When tetragonal Ti₃Cu₄ intermetallic [I4/mmm, #139] (uniaxial [110] strain of +0.75%) is calculated with PBEsol, the near-Fermi-level density of states (DOS, window half-width ≈ 0.2 eV) is 0.555 states/eV per atom, the spin polarisation of the electronic states near the Fermi level is 4.03 %, the max. atomic spin moment m_s is 0.218 Bohr magnetons, the E_strained − E_unstrained is 0.381 meV per atom and the uniaxial stress (+ tensile, − compressive) is 1.710 GPa. As measured, unstrained Ti3Cu4 (I4/mmm) has an ordered moment of 0.17 μB (single crystal, for Ti, 5 K, single-crystal neutron diffraction). We ran r2SCAN on monoclinic Mg₂Pt₄AlGa₃ intermetallic [C2/c, #15] and found that its near-Fermi-level density of states (DOS, window half-width ≈ 0.4 eV) is 0.328 states/eV per atom and its configurational energy (Fmm2 ordering taken as zero) is -0.910 meV per atom.